compound & symmetry & system & functional & remark & result & measured \\
\hline
trigonal CuHf3S6 & P31m & - & DFT (r2SCAN) & - & calculated electronic band gap 0.00 eV & - \\
cubic SrHg3Ti4O12 & Im-3 & - & hybrid DFT (HSE06) & - & calculated electronic band gap 3.06 eV & - \\
monoclinic LaGdBi30O16Se32 & Pm & - & r2SCAN+rVV10 & the magnetic order is undecided & magnetic moment 0.09 μB per atom & - \\
orthorhombic V2W2MoO14 & Pmmn & - & r2SCAN+rVV10 & - & E_f -2.31 eV atom⁻¹ & - \\
GaPO4 & I-4 & - & hybrid DFT (HSE06) & - & calculated direct gap E_g^dir 7.00 eV; crystal density 2.95 g/cm3; formation energy with respect to competing phases -90 meV/atom & GaPO4 (P3121): band gap 7.1 eV; GaPO4 (trigonal, P3121): density 3.567 g/cm³ \\
monoclinic ZrTiNb2N5 & Cm & - & DFT (r2SCAN) & - & crystal density 6.38 g/cm3; formation energy with respect to competing phases 82 meV/atom; cohesive energy 6.71 eV atom⁻¹; D(E_F) 0.31 per eV per atom & - \\
tetragonal CaTi4Sn3O12 & P4mm & - & DFT (r2SCAN) & - & volume per atom 13.3 A^3/atom & - \\
ZnSnS2 & Pnma & - & HSE06+D3 & - & E_f -0.69 eV atom⁻¹ & - \\
monoclinic Gd8AgGa7O24 & P21/m & (1 0 -2)-oriented surface & DFT (r2SCAN) & - & surface energy per unit area 1.24 J/m² & - \\
rhombohedral Lu2MgHfO6 & R-3 & - & DFT (r2SCAN) & - & E_f -3.61 eV atom⁻¹ & - \\
rhombohedral Zr3WOs3 & R-3 & (3-2-12)-oriented surface & DFT (r2SCAN) & - & workfunction 4.37 eV & - \\
triclinic Sc2Zr5GeSe14 & P-1 & - & DFT (r2SCAN) & - & crystal density 4.90 g/cm3; formation energy with respect to competing phases 29 meV/atom; cohesive energy 4.96 eV atom⁻¹ & - \\
monoclinic BaSr9Be4Ti2N12 & P21/m & - & DFT (r2SCAN) & - & magnetic moment 0.00 μB per atom & - \\
In2GaN3 & Cmc21 & (010) surface & DFT (r2SCAN) & - & ionization energy 5.41 eV & - \\
Cs2PrTe2I & P-3m1 & - & the Hubbard-I limit (on PBEsol, with multiplets scaled to measurement) & - & f-ion valence in the Hubbard-I approximation 3; energy to transfer an electron from the valence band to the f shell (Hubbard-I) 2.9 eV & - \\
monoclinic K2Ge2O5 & P21/c & - & DFT (r2SCAN) & - & shear elastic modulus 20 GPa; E 50 GPa & - \\
rhombohedral Al7Te10 & R32 & - & r2SCAN+rVV10 & - & volume per atom 32.1 A^3/atom & - \\
orthorhombic Rh3BO6 & Pnma & (1 1 0)-oriented surface & DFT (r2SCAN) & - & surface energy per unit area 1.57 J/m² & - \\
triclinic AlAsO4 & P-1 & ion: Cu, by: interstitial, directions: 1 & a search for hops corrected in HSE06 (with a learned potential, which alone relaxed some or all structures) & - & HSE06-calculated migration energy E_m of Cu_i along the easiest route 1.69 eV & - \\
KNa2SbSe3 & P213 & - & r2SCAN+rVV10 & - & E_f -1.06 eV atom⁻¹ & - \\
monoclinic Cs15AgPd8I16Cl32 & C2 & - & HSEsol & - & crystal density 4.30 g/cm3; formation energy with respect to competing phases 11 meV/atom & - \\
SrThPd6 & P4/mmm & - & DFT (r2SCAN) & - & bulk elastic modulus 115 GPa & - \\
hexagonal PaPt2In & P63/mmc & point defect He_i & DFT (r2SCAN) & - & He–host binding energy for a single guest atom -1.49 eV; effective volume of one added helium atom 2.9 Å3; change in total magnetization of the cell upon insertion of one He atom 0.00 Bohr magnetons & - \\
cubic Cs2AgNdCl6 & Fm-3m & (3 3 1)-oriented surface & r2SCAN+rVV10 & perhaps lowered by a distortion & surface energy per unit area 0.32 J/m² & - \\
tetragonal Ba3PtO4 & I4/mmm & - & DFT (r2SCAN) & - & crystal density 7.65 g/cm3; formation energy with respect to competing phases 48 meV/atom; cohesive energy 5.18 eV atom⁻¹ & - \\
orthorhombic LiLa4AlO8 & Cmmm & - & DFT (r2SCAN) & - & crystal density 6.57 g/cm3; formation energy with respect to competing phases 9 meV/atom; cohesive energy 6.59 eV atom⁻¹ & - \\
B3 BeTe & - & (1 1 0)-oriented surface & DFT (r2SCAN) & - & surface energy per unit area 0.45 J/m² & - \\
SrScS2 & R-3m & - & DFT (r2SCAN) & - & magnetic moment 0.00 μB per atom & - \\
tetragonal Cs2PdO2 & I4/mmm & - & r2SCAN+rVV10 & - & shear elastic modulus 10 GPa; E 27 GPa & - \\
orthorhombic ScBO3 & Cmcm & (1 0 0)-oriented surface & DFT (r2SCAN) & - & surface energy per unit area 0.78 J/m² & - \\
rhombohedral ZnAl & R-3m & point defect H_i & DFT (r2SCAN) & - & H–host binding energy for a single guest atom -0.76 eV; effective volume of one added hydrogen atom 3.7 Å3; change in total magnetization of the cell upon insertion of one H atom 0.00 Bohr magnetons & - \\
orthorhombic Y2ZnAl3 & Fmmm & (1 1 1)-oriented surface & DFT (r2SCAN) & - & workfunction 3.79 eV & - \\